Calculated properties

formula; symmetry; case; method; remark; result; measured
Ba3Nb2O7; I4/mmm, no. 139; antimony on the niobium site, site fraction 1/4; r2SCAN+rVV10; -; electronic density of states near the Fermi level (within about 0.4 eV) 0.285 states/eV per atom; -
NbMoCr2C2; P4mm, no. 99; -; PBEsol; -; calculated Eg 0.00 eV; -
LaTl5S4; P-1, no. 2; -; DD-RSH-CAM; -; "calculated largest eigenvalue gap in the neighborhood of the Fermi level 1.562 eV; calculated energy gap between occupied and unoccupied states 1.562 eV"; -
Ba2MgAl3Ge4; P-4m2, no. 115; -; SCAN; -; electronic density of states near the Fermi level (within about 0.4 eV) 0.271 states/eV per atom; -
Pd9GaSn2; P4/mmm, no. 123; -; optB88-vdW; -; "electronic density of states near the Fermi level (within about 0.4 eV) 0.660 states/eV per atom; VRH shear modulus G 42.10 GPa; VRH Young's modulus 115.1 GPa; elastic modulus C11 179.3 GPa; elastic modulus C12 127.5 GPa; elastic modulus C13 126.4 GPa"; -
Ti3VGeSi7; P2, no. 3; neutral titanium vacancy defect (next to 10 Si), 36-atom supercell, referenced to the pure elements; MACE-MPA-0 (machine-learned potential); -; formation enthalpy 3.39 eV; -
Sc2Co3Al; -; (10-10) film, about 9 Å thick (on the ordered crystal's own axes), with Ir for the outermost Co; HSE12s; -; net magnetization 0.62 μB/atom; -
ZrPd6Au2; C2/m; (100) surface, 4.2 Å film; PBEsol; -; specific surface energy 1.86 J m-2; -
Rb2LiVO4; Cmc21, no. 36; neutral oxygen vacancy defect (site 3 of 3), periodic cell with 32 atoms; HSE06; -; "calculated largest eigenvalue gap in the neighborhood of the Fermi level 2.944 eV; calculated energy gap between occupied and unoccupied states 2.628 eV"; Rb2LiVO4 (Cmc21): optical gap 3.8 eV (at an unstated temperature, by diffuse reflectance, on a polycrystalline sample)
SrRuFeGe2; I-4m2, no. 119; -; PBEsol+DMFT; -; "largest lasting magnetic moment of any d shell in the paramagnetic regime 1.774 μ_B; maximum equal-time d-shell moment 2.300 μ_B; mass enhancement m*/m 3.458"; -
SrZn2Ge2(100) slab; P4/nmm, no. 129; thickness t = 6.5 Å; LDA; doubtful; electronic density of states near the Fermi level (within about 0.2 eV) 0.454 states/eV per atom; -
W3MoCu2Al10; P4/mmm, no. 123; neutral carbon at an interstitial site, periodic cell with 32 atoms; HSE06; -; electronic density of states near the Fermi level (within about 0.4 eV) 0.158 states/eV per atom; -
MgMnC2O6; R-3; -; HSE06; -; "calculated largest eigenvalue gap in the neighborhood of the Fermi level 5.545 eV; calculated energy gap between occupied and unoccupied states 5.545 eV; largest single-site spin moment (m_max) 4.510 μ_B"; -
Ga5As4Sb; I-4; neutral Ga-on-Sb antisite, 40-atom cell; HSE06; doubtful; "net spin magnetic moment per cell 0.250 μ_B; largest single-site spin moment (m_max) 0.040 μ_B"; -
BaCu2In(10-10) slab; P63/mmc, no. 194; thickness t = 3.9 Å; PBEsol; -; vacuum work function 3.33 eV; -
Ga6Al2AsSb7; P3m1; neutral Al vacancy (site 2 of 2), 48-atom cell; r²SCAN; doubtful; "net spin magnetic moment per cell 0.458 μ_B; largest single-site spin moment (m_max) 0.067 μ_B"; -
GaS; R-3m; Al substituting for Ga, 12.5% Al; HSE06+D3; -; "lattice constant a 3.589 angstrom; c-axis length 23.79 angstrom; mean dopant–neighbour distance over the 4 closest atoms 2.339 angstrom; ΔV/V (per-atom volumes) 0.117 %"; -
K2PdF6; P-3m1, no. 164; copper on the palladium site, site fraction 1/6; r²SCAN; -; substitution energy E_sub 1.33 eV; -
NaZnCdInS4; Cm, no. 8; -; r²SCAN; -; "S-wave velocity of the polycrystalline material 1.929 km/s; Debye characteristic temperature from elastic data 223.8 K"; -
BaIn2Te4; Cccm; -; r²SCAN; -; "lattice constant a 7.228 angstrom; unit-cell parameter b 12.25 angstrom; c-axis length 12.34 angstrom"; a = 7.142, b = 12.034, c = 12.107 Å (single crystal, 298 K, single-crystal X-ray diffraction, on the paper's own axes)
V3Mo4(100) slab; I4/mmm, no. 139; thickness t = 6.1 Å; PBEsol; -; vacuum work function 4.06 eV; -
Ti6Ta2Mo(0001) slab; P-3, no. 147; thickness t = 8.4 Å; HSE06; -; vacuum work function 3.34 eV; -
In2AuCoSb2; -; film, in (11-20) orientation,, ~9 Å thick, indexed on the ordered crystal's axes, outermost In replaced by Ga; PBEsol; -; electronic density of states near the Fermi level (within about 0.2 eV) 0.550 states/eV per atom; -
Nb3WMo2; Cm; -; PBEsol; -; "electronic density of states near the Fermi level (within about 0.2 eV) 0.577 states/eV per atom; VRH shear modulus G 94.58 GPa; VRH Young's modulus 250.3 GPa; VRH Poisson's ratio 0.323; vL (polycrystal) 5.721 km/s; S-wave velocity of the polycrystalline material 2.923 km/s"; -
SnSi2Ge6C; Cm, no. 8; -; HSE06; -; formation energy referenced to the Cm phases of SnSi8C and SnGe8C 10.35 meV atom⁻¹; -
NbSeSI2; P-1, no. 2; free-standing 2D crystal, 2-layer stack; mTASK; -; VBM depth below vacuum 5.32 eV; -
Ca2NiN2; I4/mmm, no. 139; arsenic on the nitrogen site, site fraction 1/12; r2SCANh; -; "calculated largest eigenvalue gap in the neighborhood of the Fermi level 1.454 eV; calculated energy gap between occupied and unoccupied states 1.454 eV; net spin magnetic moment per cell 0.000 μ_B; largest single-site spin moment (m_max) 1.251 μ_B"; -
AcLaTl2TeSe3; Pm, no. 6; -; HSE06; -; Debye characteristic temperature from elastic data 163.2 K; -
In5AsSb4; Cm, no. 8; -; MACE-MPA-0+D3(BJ) (machine-learned potential); without LO-TO splitting; highest Γ-point phonon frequency 207 cm⁻¹; -
AgAl; P3m1, no. 156; -; MGGAC; -; electronic density of states near the Fermi level (within about 0.4 eV) 0.270 states/eV per atom; -
CrCuAl(100) slab; P4/nmm, no. 129; thickness t = 8.8 Å; SevenNet-l3i5 (machine-learned potential); -; specific surface energy 2.12 J m-2; -
RhCu5Al6; Cmmm; (010) surface, 6.3 Å film; optB88-vdW; -; vacuum work function 4.72 eV; -